cubic Co<sub>3</sub>Ga<sub>7</sub> in Im-3m by DFT (r2SCAN) -> largest site-resolved magnetic moment 1.12 μB, saturation magnetization 0.00 T, absolute value of the spin polarization at E<sub>F</sub> 0.00 %, lowest energy among non-FM spin configurations, referenced to FM -17 meV per magnetic atom
RaCr2O6 in C2/m by r²SCAN+U -> largest site-resolved magnetic moment 0.86 μB, saturation magnetization 0.17 T
monoclinic Ca<sub>3</sub>La<sub>2</sub>Sb<sub>3</sub>O<sub>14</sub> in C2/m by DFT (r2SCAN) (remark: the magnetic order is undecided) -> largest site-resolved magnetic moment 0.20 μB, saturation magnetization 0.04 T, lowest energy among non-FM spin configurations, referenced to FM 1 meV per magnetic atom
monoclinic Sc<sub>2</sub>Mn<sub>3</sub>Al in C2 by DFT (r2SCAN) -> largest site-resolved magnetic moment 3.63 μB, saturation magnetization 0.00 T, absolute value of the spin polarization at E<sub>F</sub> 0.00 %, lowest energy among non-FM spin configurations, referenced to FM -103 meV per magnetic atom
orthorhombic MnFeCo<sub>6</sub> in Amm2 by DFT (r2SCAN) -> largest site-resolved magnetic moment 3.38 μB, saturation magnetization 2.28 T, absolute value of the spin polarization at E<sub>F</sub> 59 %, lowest energy among non-FM spin configurations, referenced to FM 169 meV per magnetic atom
orthorhombic FeCo<sub>2</sub>B in Pnma by DFT (r2SCAN) -> largest site-resolved magnetic moment 2.79 μB, saturation magnetization 1.71 T, absolute value of the spin polarization at E<sub>F</sub> 54 %
Co3Zn5 in Cmmm by DFT (r2SCAN) -> largest site-resolved magnetic moment 1.66 μB, saturation magnetization 0.53 T, absolute value of the spin polarization at E<sub>F</sub> 1 %, lowest energy among non-FM spin configurations, referenced to FM 5 meV per magnetic atom
monoclinic Ni<sub>3</sub>TeSe in P2<sub>1</sub>/m by r²SCAN+rVV10 -> largest site-resolved magnetic moment 0.56 μB, saturation magnetization 0.00 T, absolute value of the spin polarization at E<sub>F</sub> 0.00 %, lowest energy among non-FM spin configurations, referenced to FM -5 meV per magnetic atom
orthorhombic Y<sub>3</sub>Pt in Pnma by DFT (r2SCAN) -> largest site-resolved magnetic moment 0.06 μB, saturation magnetization 0.06 T, absolute value of the spin polarization at E<sub>F</sub> 16 %, lowest energy among non-FM spin configurations, referenced to FM 8 meV per magnetic atom
ScTaC in R-3m by DFT (r2SCAN) (remark: the magnetic order is undecided) -> largest site-resolved magnetic moment 0.07 μB, saturation magnetization 0.08 T, absolute value of the spin polarization at E<sub>F</sub> 33 %
monoclinic CuV<sub>2</sub>Te<sub>4</sub> in Pm by DFT (r2SCAN) -> largest site-resolved magnetic moment 1.94 μB, saturation magnetization 0.24 T, absolute value of the spin polarization at E<sub>F</sub> 41 %, lowest energy among non-FM spin configurations, referenced to FM 9 meV per magnetic atom
orthorhombic Ce<sub>2</sub>ZnAs<sub>4</sub> in Cmm2 by r²SCAN+rVV10 (remark: the magnetic order is undecided) -> largest site-resolved magnetic moment 0.83 μB, saturation magnetization 0.00 T, absolute value of the spin polarization at E<sub>F</sub> 1 %, lowest energy among non-FM spin configurations, referenced to FM -1 meV per magnetic atom
CeRu2Si2 in I4/mmm by r²SCAN+rVV10 -> largest site-resolved magnetic moment 0.81 μB, saturation magnetization 0.13 T, absolute value of the spin polarization at E<sub>F</sub> 34 %, lowest energy among non-FM spin configurations, referenced to FM 18 meV per magnetic atom
rhombohedral RbGdSe<sub>2</sub> in R-3m by DFT (r2SCAN) -> largest site-resolved magnetic moment 6.99 μB, saturation magnetization 0.00 T, lowest energy among non-FM spin configurations, referenced to FM -2 meV per magnetic atom
tetragonal MgCrSi<sub>4</sub>O<sub>10</sub> in P4/ncc by r²SCAN+U (remark: the magnetic order is undecided) -> largest site-resolved magnetic moment 3.08 μB, saturation magnetization 0.00 T, lowest energy among non-FM spin configurations, referenced to FM 0.0 meV per magnetic atom
cubic PbCr<sub>4</sub>S<sub>8</sub> in F-43m by DFT (r2SCAN) (remark: the magnetic order is undecided) -> largest site-resolved magnetic moment 2.73 μB, saturation magnetization 0.51 T, absolute value of the spin polarization at E<sub>F</sub> 81 %, lowest energy among non-FM spin configurations, referenced to FM 4 meV per magnetic atom
CeCoAl4Si2 in P4/mmm by DFT (r2SCAN) (remark: the magnetic order is undecided) -> largest site-resolved magnetic moment 0.90 μB, saturation magnetization 0.00 T, absolute value of the spin polarization at E<sub>F</sub> 0.00 %, lowest energy among non-FM spin configurations, referenced to FM -2 meV per magnetic atom
orthorhombic Cr<sub>2</sub>SiO<sub>4</sub> in Fddd by hybrid DFT (HSE06) -> largest site-resolved magnetic moment 3.01 μB, saturation magnetization 0.00 T, lowest energy among non-FM spin configurations, referenced to FM -136 meV per magnetic atom
rhombohedral NaMn<sub>3</sub>(CO<sub>3</sub>)<sub>4</sub> in R32 by r²SCAN+U (remark: the magnetic order is undecided) -> largest site-resolved magnetic moment 4.03 μB, saturation magnetization 0.76 T, absolute value of the spin polarization at E<sub>F</sub> 100 %, lowest energy among non-FM spin configurations, referenced to FM 4 meV per magnetic atom
orthorhombic YVO<sub>3</sub> in Pnma by PBE0 (remark: the magnetic order is undecided) -> largest site-resolved magnetic moment 1.51 μB [experiment: ordered moment 1.6 μB (distorted perovskite, below 71 K, for V, neutron scattering)]
rhombohedral SrRu<sub>2</sub>O<sub>8</sub> in R-3 by DFT (r2SCAN) -> largest site-resolved magnetic moment 0.40 μB, saturation magnetization 0.13 T, absolute value of the spin polarization at E<sub>F</sub> 100 %, lowest energy among non-FM spin configurations, referenced to FM 10 meV per magnetic atom
tetragonal MnPd<sub>4</sub>Au<sub>3</sub> in I4/mmm by DFT (r2SCAN) -> largest site-resolved magnetic moment 4.34 μB, saturation magnetization 0.00 T, absolute value of the spin polarization at E<sub>F</sub> 0.00 %, lowest energy among non-FM spin configurations, referenced to FM -29 meV per magnetic atom
hexagonal FeCoAs in P-62m by DFT (r2SCAN) (remark: the magnetic order is undecided) -> largest site-resolved magnetic moment 2.81 μB, saturation magnetization 0.00 T, absolute value of the spin polarization at E<sub>F</sub> 0.00 %, lowest energy among non-FM spin configurations, referenced to FM -5 meV per magnetic atom
La4AuTe3 in Cmmm by DFT (r2SCAN) (remark: the magnetic order is undecided) -> largest site-resolved magnetic moment 0.06 μB, saturation magnetization 0.03 T, absolute value of the spin polarization at E<sub>F</sub> 25 %, lowest energy among non-FM spin configurations, referenced to FM 1 meV per magnetic atom